DFT results

r²SCAN gives Al2MgCGe (P3m1) (6 GPa) an atomic volume of 14 Å3/atom.
Stillinger-Weber (force field) predicts that Cd5S4Te (R3m) (-1.5% [0001] uniaxial strain) has an E(ε) − E(0) of 1.814 meV/atom and a σ_uniaxial (tensile > 0) of -1.457 GPa.
PBEsol predicts that Ni4CaSrAs4 (C2/m) (+3% [100] uniaxial strain) has an atomic volume of 17 Å3/atom.
RPBE gives Al4CaSrSi4 (P2/m) (-2% (001) biaxial strain) (remark: doubtful) an electronic DOS in a window of about ±0.2 eV centered on the Fermi energy of 0.089 states/eV per atom.
PBE predicts that Ti2HfCN2 (Imm2) (+1% uniaxial strain along [100], other dimensions held) has an electronic DOS in a window of about ±0.2 eV centered on the Fermi energy of 0.365 states/eV per atom.
LDA predicts that Fe3Co2Pd2 (R3m) (-1.2% uniaxial strain along [0001]) has a mean transverse normal strain of 0.401 %.
LDA predicts that Re3WSe2Te6 (P3m1) has an electronic DOS in a window of about ±0.4 eV centered on the Fermi energy of 0.693 states/eV per atom, a spin polarization near the Fermi level of 7.74 % and a maximum spin magnetic moment on a single atom of 0.463 μB.
PBEsol gives TaSiC2 (P63mc) (-2.25% [1-100] uniaxial strain) a mean transverse normal strain of 0.535 %.
PBE gives Zr2CaSrO6 (Cmmm) an E_form of -3.2 eV per atom.
In experiments on Ge (diamond cubic, Fd-3m), the bulk modulus is 75.8 GPa. CHGNet 0.3.0 (machine-learned potential) gives hexagonal-diamond Ge a bulk modulus B of 50 GPa.
PET-OMat-S (machine-learned potential) gives IrWO6 (P4/mmm) (-1.2% [001] uniaxial strain) an atomic volume of 14 Å3/atom.
LDA predicts that Na3ClI2 (P-3m1) has a minimum optical phonon frequency ω_min at the Γ point (imaginary modes negative) of 52.43 cm-1.
revPBE gives HfZrSiGe (Pm) (remark: doubtful: it includes the strain energy of another functional's geometry) an E_form of -0.8 eV per atom.
r²SCAN predicts that Ni9PtFeMn (Amm2) has an electronic DOS in a window of about ±0.4 eV centered on the Fermi energy of 0.833 states/eV per atom, a spin polarization near the Fermi level of -59.76 % and a maximum spin magnetic moment on a single atom of 3.621 μB.
PBEsol predicts that Mn2SSe (R-3m) (+3.6% biaxial strain in the (11-20) plane) (remark: not the ground state) has a lattice parameter c of 18.23 Å, a ρ of 5.357 g/cm³, an average nearest-neighbour interatomic distance of 2.523 Å, a minimum first-shell distance around Mn of 2.489 Å, a distance from Mn to its farthest first-shell neighbor of 2.697 Å and an ε⊥ (normal to the (11-20) plane) of -2.092 %.
MACE-MPA-0 (machine-learned potential) gives PdCoFe2 (Pmmm) an atomic volume of 13 Å3/atom.